Simulation summary

With r2SCAN, we obtain for the (10-1) surface of LiErO2 [P21/c] a γ_surf of 0.89 J/m².
With r2SCAN, we obtain for the hexagonal Al3LaNi2 (11-20) surface [P6/mmm] (spin polarization neglected) a γ_surf of 1.51 J/m².
Calculations on TbBiTe3 [R3m] with r2SCAN+D4 (remark: 4f moments left out) yield a magnetic moment per atom of 0.00 Bohr magnetons per atom.
With PBEsol, we obtain for the rhombohedral NSc2 (0001) surface [R-3m] a vacuum work function of 4.32 eV.
Calculations on tetragonal Ni9Sb2Ta [P4/mmm] with PBEsol yield an average volume per atom of 12.3 Å³/atom.
With r2SCAN, we obtain for the cubic InIrLu2 (100) surface [Fm-3m] a vacuum work function of 3.26 eV.
With PBEsol, we obtain for Heusler AlPd2Zr [Fm-3m] (compare: structure) a GGA-PBEsol atomic volume of 16.26 Å³/atom and an E_f (PBEsol) of -0.824 eV/atom.
With r2SCAN, we obtain for the orthorhombic BaPd2Zn2 (101) surface [Fddd] a γ_surf of 0.77 J/m².
Calculations on orthorhombic AsLaTe [Pnma] with HSE06 yield a formation enthalpy of -1.50 eV/atom.
With PBEsol, we obtain for cubic Bi3Sr4 [I-43d] a modulus of elasticity in shear of 16 GPa and an E of 40 GPa.
With BEEF-vdW, on RPBE's structures, we obtain for the triclinic Pd5Se8 (001) surface [P-1] (slab: large) an O adsorption energy (BEEF-vdW) of 2.38 eV, a CO adsorption energy (BEEF-vdW) of -0.08 eV and an oxygen adsorption energy minus CO adsorption energy calculated with the BEEF-vdW functional of 2.46 eV.
With RPBE, we obtain for hexagonal Ge3Hf3Zr2 [P63/mcm] a ΔE_H (RPBE) of -1.30 eV, a RPBE adsorption energy of OH of -1.978 eV and an energy of adsorption of H minus that of OH using the Hammer–Hansen–Nørskov revised PBE (RPBE) functional of 0.68 eV.
Calculations on La5Ga3O [P4/ncc] (no spin) with r2SCAN yield an average volume per atom of 27.6 Å³/atom.
Calculations on the tetragonal Al5NiY (100) surface [P4/mmm] (spin polarization neglected) with r2SCAN yield a γ_surf of 1.46 J/m².
Calculations on InNbO4 [P2/c] with G0W0 from r2SCAN (with r2SCAN's spin-orbit coupling added) yield a calculated minimum direct band gap (G0W0+SOC) of 5.20 eV and a lowest direct bandgap relative to the fundamental bandgap (one-shot GW with spin-orbit interaction) of 0.11 eV.
Calculations on orthorhombic NbSnTi [Cmcm] with r2SCAN yield a formation enthalpy of -0.32 eV/atom.
Experimentally, Gd2CuO4 (I4/mmm) has a volume of 12.75 Å³/atom (diffraction). Calculations on tetragonal gadolinium cuprate [I4/mmm] with r2SCAN yield an average volume per atom of 12.8 Å³/atom.
Calculations on rhombohedral In2O6SnZn [R3] with HSE06 yield a HSE06 conduction-band complexity factor of 1, a HSE06 conduction-band effective mass in the light-mass direction of 0.22 m0, a HSE06 electron effective mass along the heaviest direction of 0.23 m0, an assured electron complexity factor (HSE06) of 1, an assured DOS mass m_d* for electrons from HSE06 of 0.22 m0 and a minimum direct CB1–CB2 splitting near the CBM (HSE06, up to 5 eV) of 4.21 eV.
With the study of adsorption in HSE06+D4 (starting from r2SCAN's structures), we obtain for the orthorhombic sodium peroxide (011) surface [Immm] a hydrogen adsorption energy E_ads at the HSE06-D4 level of -1.03 eV.
With r2SCAN, we obtain for tetragonal N2NiZr2 [I4/mmm] a formation enthalpy of -1.56 eV/atom.
With PBEsol, we obtain for Hf20VAg3Sn12 [P-31m] a modulus of elasticity in shear of 58 GPa and an E of 152 GPa.
Calculations on LaAg(CO3)2 [Pmc21] with PBE0 yield a formation enthalpy of -1.91 eV/atom.
With r2SCAN+rVV10, we obtain for tetragonal F2O5S2 [P-421c] a depth of the in-gap state of the self-trapped hole of 2.36 eV and an E_ST(h⁺) of 0.971 eV.
With r2SCAN, we obtain for orthorhombic Fe6Ga6Mn [Immm] a modulus of elasticity in shear of 69 GPa and an E of 176 GPa.